Formula  Symmetry  System  Functional  Atomic volume [Å³ per atom]  lab value
CsH<sub>6</sub>MnNa  F-43m, #216  -  DFT (PBE)  16.7  -
Rb3MnZn2F9  P63/mmc  -  PBE+U  15.8  -
Mo3Cr3Ge2  R32  -  DFT (PBE)  13.8  -
Al<sub>6</sub>NbTi  C2/m, #12  (100) biaxial strain, ε = -1%  DFT-LDA  15.0  -
rock-salt SnSe  Fm-3m  -  r2SCAN+rVV10  26.8  volume = 27.27 Å³/atom (diffraction)
AsGaInSb  Pmm2, #25  -  PET-OMat-S (machine-learned potential)  29.9  -
ordered ZnS<sub>0.625</sub>Se<sub>0.375</sub>  P3m1, #156  under uniaxial strain of -2% in the [1-100] direction  Stillinger-Weber (force field)  20.8  -
CdSSeZn  P3m1, #156  -  PET-OMat-S (machine-learned potential)  24.8  -
BiLiO<sub>6</sub>Ti<sub>2</sub>  R3, #146  (0001) biaxial strain, ε = -2%  r2SCAN+SOC  11.1  -
HfAlC2  P4/mmm  -  DFT (PBEsol)  11.3  -
4H-SiC  P63mc  -1.2% biaxial strain in the (0001) plane  DFT (PBEsol)  10.1  unstrained SiC (R3m): volume = 10.36 Å³/atom (diffraction)
TiGaAl  I41md  +3% uniaxial strain along [001]  DFT (PBEsol)  15.5  -
BaO<sub>2</sub>STi  P4/mmm, #123  at 10 GPa  CHGNet 0.3.0 (machine-learned potential)  15.3  -
L10 PtZn  P4/mmm  +1% biaxial strain in the (001) plane  SevenNet-l3i5 (machine-learned potential)  14.8  unstrained PtZn (P4/mmm): volume = 14.40 Å³/atom (diffraction)
Re<sub>2</sub>Ta  I4/mmm, #139  -  DFT-LDA  15.2  -
ZrTi3VN5  I4mm  -  MACE-MPA-0 (machine-learned potential)  10.1  -
6H-zinc sulfide  -  P63mc configuration 2 prior to optimization  Stillinger-Weber (force field)  19.8  ZnS (8-layer polytype, P63mc): volume = 19.71 Å³/atom (diffraction)
NbS<sub>4</sub>W  P-6m2, #187  at 1.5 GPa  rev-vdW-DF2  18.1  -
ordered In<sub>0.75</sub>Ga<sub>0.25</sub>N  P6<sub>3</sub>mc, #186  (10-10) biaxial strain, ε = +2%  DFT-LDA  14.3  -
B2 ruthenium aluminide  Pm-3m, #221  -  DFT (PBEsol)  13.2  volume = 13.39 Å³/atom (diffraction)
LaLuMgO<sub>4</sub>  I4mm, #107  -  MACE-MPA-0 (machine-learned potential)  12.7  -
CdHgSTe  P3m1, #156  under uniaxial strain of +1.2% in the [0001] direction  Stillinger-Weber (force field)  29.1  -
Ag<sub>2</sub>As<sub>2</sub>HgMgS<sub>6</sub>  P1, #1  under uniaxial strain of -0.75% in the [100] direction  DFT (r2SCAN)  22.2  -
ClPZr  P-4m2, #115  -  DFT (PBEsol)  20.8  -